Computed values

Ti2CO2 (I4/mmm) was studied in rVV10, where its volume equals 12.9 Å^3/atom. hexagonal diamond Si (P63/mmc) was studied in GFN1-xTB (tight binding), where its volume equals 22.0 Å^3/atom. In experiments on Si (Fd-3m), the volume is 20.02 Å³/atom (300 K, diffraction). wurtzite SiGe was studied in SevenNet-l3i5 (machine-learned potential), where its volume equals 21.9 Å^3/atom. RbPbI3 (rubidium lead iodide) (Cmcm) was studied in PET-MAD-S 1.6 (machine-learned potential), where its volume equals 44.4 Å^3/atom. Hg2Cd2SeSTe2 (Pmm2) was studied in LDA, where its volume equals 29.6 Å^3/atom. HfTi3O8 (hafnium titanium oxide) (P2) was studied in GFN1-xTB (tight binding), where its volume equals 9.7 Å^3/atom. Within PET-MAD-S 1.6 (machine-learned potential), YScAl2N4 (yttrium scandium aluminum nitride) (Cmmm) (at p = 8 GPa) is found to have a volume of 10.6 Å^3/atom. Within r²SCAN, AlC (P63/mmc) is found to have a volume of 11.3 Å^3/atom. Within r²SCAN, cubic perovskite PbSnO3 (Pm-3m) is found to have a volume of 13.6 Å^3/atom. As measured, PbSnO3 (Fd-3m) has a volume of 15.39 Å³/atom (diffraction). MgZnO2 (R-3m) was studied in PBEsol+U, where its volume equals 9.5 Å^3/atom. Sr2SnRuO6 (strontium tin ruthenium oxide) (I4/m) was studied in SevenNet-l3i5 (machine-learned potential), where its volume equals 13.2 Å^3/atom. wurtzite AlSb (P6_3mc) was studied in PET-MAD-S 1.6 (machine-learned potential), where its volume equals 29.5 Å^3/atom. In experiments on AlSb (F-43m), the volume is 28.86 Å³/atom (diffraction). Within LDA, hcp Hf is found to have a volume of 20.9 Å^3/atom. Experimentally, it has a volume of 22.35 Å³/atom (diffraction). Cr3Fe2Si3 (chromium iron silicide) (Ibam) was studied in GGA-PBE, where its volume equals 11.5 Å^3/atom. Within GFN1-xTB (tight binding), CdGa5P4 (cadmium gallium phosphide) (R3m) is found to have a volume of 25.7 Å^3/atom. Within MACE-MPA-0 (machine-learned potential), Li3Zn (Fm-3m) is found to have a volume of 16.7 Å^3/atom. Within PBEsol+D3, LiO3Cl (P21/m) (remark: doubtful: it relaxed to a cell whose proportions differ from the given one's by over 8%) is found to have a volume of 11.6 Å^3/atom. Mo2Se3Te (P3m1) (-1.5% uniaxial strain along [0001]) was studied in PET-MAD-S 1.6+D3(BJ) (machine-learned potential), where its volume equals 21.5 Å^3/atom. Within GGA-PBEsol, GeSiO4 (P-3m1) is found to have a volume of 19.3 Å^3/atom. Within GGA-PBEsol, In6Se7 (indium selenide) (P2_1/m) is found to have a volume of 25.1 Å^3/atom. In experiments on In6Se7 (P21), the volume is 25.55 Å³/atom (diffraction). Within PET-OMat-S (machine-learned potential), HfSiC2 (P3m1) is found to have a volume of 13.3 Å^3/atom. Within GFN1-xTB (tight binding), RuCo2Ni2Si10 (ruthenium cobalt nickel silicide) (R3m) (at p = 3 GPa) is found to have a volume of 14.4 Å^3/atom. Within GGA-PBEsol, rock-salt GdS (-3% (11-20) biaxial strain) is found to have a volume of 20.3 Å^3/atom. intermetallic Co2PtNi (Cmmm) (-0.75% axial strain in the [001] direction) was studied in GGA-PBEsol, where its volume equals 11.7 Å^3/atom.